{"compound": "trigonal Te", "space_group": "P3221", "system": "+1.6% uniaxial strain along [1-100]", "method": "SevenNet-l3i5 (machine-learned potential)", "volume [Å³ per atom]": 35.4, "measured": "unstrained Te (P3121): volume = 34.00 Å³/atom (diffraction)"}